DFT results

PBE run on AgCuAs2S2 (space group Pmn2_1) finished: mean atomic volume = 22.0 A^3/atom
PET-OMat-S (machine-learned potential) run on antifluorite Li2O, substitutional Na impurity at the Li site (Na_Li), 1 in 16 finished: substitution energy = 1.80 eV
rSCAN run on yttrium chloride YCl3 (space group C2/m) finished: directional harmonic mean hole mass ⟨1/mh*⟩⁻¹ = 1.485 m0
PBE run on sodium iron arsenide NaFeAs (space group P4/nmm) (remark: doubtful) finished: lattice parameter a = 3.926 Å, unit cell dimension c = 6.894 Å, mass density = 4.806 g/cm³, ⟨dNN⟩ = 2.558 Å, shortest interatomic distance d_min = 2.342 Å [experimental value: a = 3.947 Å (tetragonal 111-type)]
r²SCAN run on HfSnSiGeO8 (space group Cm) (remark: doubtful: it includes the strain energy of another functional's geometry) finished: energy of mixing ΔE_mix (reference states: HfSnGe2O8 and HfSnSi2O8, both in space group Cm) = 4.020 meV per atom
PBE run on PtCu3 (space group Pm-3m), (111) surface, 6.5 Å film finished: ⟨dNN⟩ = 2.602 Å, separation of the film's two opposite outermost atomic planes = 4.277 Å, shortest interatomic distance d_min = 2.596 Å
r²SCAN run on stannite Cu2CdGeSe4, neutral Ge-site vacancy (V_Ge), 32-atom cell (remark: doubtful: the moment doesn't fit the electron count, so bands are partly filled on this k-mesh) finished: calculated maximum gap around the Fermi energy = 0.247 eV, calculated HOMO-LUMO gap = 0.000 eV [experimental value: undoped Cu2CdGeSe4 (stannite, I-42m): band gap 1.29 eV (300 K, indirect)]
LDA run on PbSO3 (space group P21/m), Ga substituting for Pb, 1 in 6 finished: calculated maximum gap around the Fermi energy = 1.756 eV, calculated HOMO-LUMO gap = 0.435 eV
PBEsol run on full-Heusler ZrCo2Sn(1 1 0) slab, 4.4 Å film finished: DOS within ~0.2 eV of EF = 0.928 states/eV per atom, largest local magnetic moment (spin contribution) = 0.000 μ_B
PBE run on rutile MoO2, neutral O interstitial (O_i), 24-atom cell, O-rich (remark: doubtful) finished: formation energy = 0.09 eV
r²SCAN run on Li2TaNbO6 (space group R3) (remark: doubtful) finished: me* = 2.40 m0
rev-vdW-DF2 run on TlGa3Ge4Te4 (space group P1), neutral Ge interstitial (Ge_i), 24-atom cell finished: calculated HOMO-LUMO gap = 0.000 eV